Calculated properties

Na$_{3}$Sc$_{2}$IrO$_{6}$ in C2/m, no. 12 / the RPA on the volume (on PBEsol's orbitals) / volume by the RPA 11.39 Å³ per atom
InNbO4 in P2/c / the RPA on the volume (on r²SCAN's orbitals) / volume by the RPA 12.05 Å³ per atom; vs observed: volume = 11.96 Å³/atom (diffraction)
karrooite (MgTi$_{2}$O$_{5}$) / the RPA on the volume (on r²SCAN's orbitals) / volume by the RPA 11.37 Å³ per atom; vs observed: volume = 11.37 Å³/atom (diffraction)
ThGeSe in I4/mmm, no. 139 / the RPA on the volume (on r²SCAN's orbitals) / volume by the RPA 23.82 Å³ per atom
Mg5O(OH)8 in P-3m1 / the RPA on the volume (on r²SCAN's orbitals) / volume by the RPA 8.26 Å³ per atom
ThNbC$_{2}$ in R$\bar{3}$m, no. 166 / the RPA on the volume (on r²SCAN's orbitals) / volume by the RPA 14.58 Å³ per atom
O3-NaScO2 in R-3m / the RPA on the volume (on PBEsol's orbitals) / volume by the RPA 11.76 Å³ per atom; vs observed: volume = 11.77 Å³/atom (diffraction)
MgTeF$_{6}$ in R$\bar{3}$, no. 148 / the RPA on the volume (on r²SCAN's orbitals) / volume by the RPA 14.34 Å³ per atom
Li2MnWO6 in R3 / the RPA on the volume (on r²SCAN's orbitals) / volume by the RPA 9.46 Å³ per atom
SrBe3O4 in P-62c / the RPA on the volume (on r²SCAN's orbitals) / volume by the RPA 10.15 Å³ per atom; vs observed: volume = 10.21 Å³/atom (diffraction)
Ag2In2SeS3 in C2 / the RPA on the volume (on r²SCAN's orbitals) / volume by the RPA 25.14 Å³ per atom
Mg2InSbN4 in Pmn21 / the RPA on the volume (on r²SCAN's orbitals) / volume by the RPA 13.88 Å³ per atom
Zr$_{3}$Ni$_{4}$Sb$_{4}$ in I$\bar{4}$2m, no. 121 / the RPA on the volume (on r²SCAN's orbitals) / volume by the RPA 20.02 Å³ per atom
MgZn3S4 in P-43m / the RPA on the volume (on r²SCAN's orbitals) / volume by the RPA 20.48 Å³ per atom
Na$_{3}$LaO$_{3}$ in P$\bar{3}$1m, no. 162 / the RPA on the volume (on PBEsol's orbitals) / volume by the RPA 15.86 Å³ per atom
BaMn$_{2}$As$_{2}$ in I4/mmm, no. 139 / the RPA on the volume (on r²SCAN's orbitals) / volume by the RPA 23.49 Å³ per atom
Tl$_{2}$BaTe$_{2}$ in R$\bar{3}$m, no. 166 / the RPA on the volume (on r²SCAN's orbitals) / volume by the RPA 38.64 Å³ per atom
bayerite Al(OH)$_{3}$ in P2$_{1}$/c, no. 14 / the RPA on the volume (on r²SCAN's orbitals) / volume by the RPA 7.42 Å³ per atom
Fe$_{4}$AlGe in P3m1, no. 156 / the RPA on the volume (on r²SCAN's orbitals) / volume by the RPA 12.44 Å³ per atom
ordered Cs$_{0.4}$Li$_{0.6}$Br in C2/m, no. 12 / the RPA on the volume (on r²SCAN's orbitals) / volume by the RPA 30.19 Å³ per atom
Ca$_{2}$Rh$_{5}$B$_{4}$ in Fmmm, no. 69 / the RPA on the volume (on r²SCAN's orbitals) / volume by the RPA 13.64 Å³ per atom; vs observed: volume = 13.54 Å³/atom (diffraction)
MgZr$_{2}$H$_{6}$ in R$\bar{3}$m, no. 166 / the RPA on the volume (on r²SCAN's orbitals) / volume by the RPA 8.84 Å³ per atom
Bi$_{6}$SbO$_{12}$ in R$\bar{3}$, no. 148 / the RPA on the volume (on r²SCAN's orbitals) / volume by the RPA 15.08 Å³ per atom
Co$_{4}$Al$_{5}$Si in C2/m, no. 12 / the RPA on the volume (on r²SCAN's orbitals) / volume by the RPA 13.48 Å³ per atom
SrLa$_{4}$H$_{10}$ in R$\bar{3}$m, no. 166 / the RPA on the volume (on r²SCAN's orbitals) / volume by the RPA 15.08 Å³ per atom
CsCl-type FeRh / the RPA on the volume (on r²SCAN's orbitals) / volume by the RPA 13.54 Å³ per atom; vs observed: volume = 13.41 Å³/atom (diffraction)
AgInTeSe in I2$_{1}$2$_{1}$2$_{1}$, no. 24 / the RPA on the volume (on r²SCAN's orbitals) / volume by the RPA 30.48 Å³ per atom
Th$_{3}$Si$_{4}$ in Immm, no. 71 / the RPA on the volume (on r²SCAN's orbitals) / volume by the RPA 22.39 Å³ per atom
tetragonal SrWO$_{4}$ / the RPA on the volume (on r²SCAN's orbitals) / volume by the RPA 14.59 Å³ per atom
KZrS$_{2}$ in R$\bar{3}$m, no. 166 / the RPA on the volume (on r²SCAN's orbitals) / volume by the RPA 22.14 Å³ per atom
Be(OH)$_{2}$ in P2$_{1}$2$_{1}$2$_{1}$, no. 19 / the RPA on the volume (on r²SCAN's orbitals) / volume by the RPA 7.50 Å³ per atom; vs observed: volume = 7.39 Å³/atom (245 K, diffraction)
Th3OsC3 in Cmcm / the RPA on the volume (on r²SCAN's orbitals) / volume by the RPA 18.36 Å³ per atom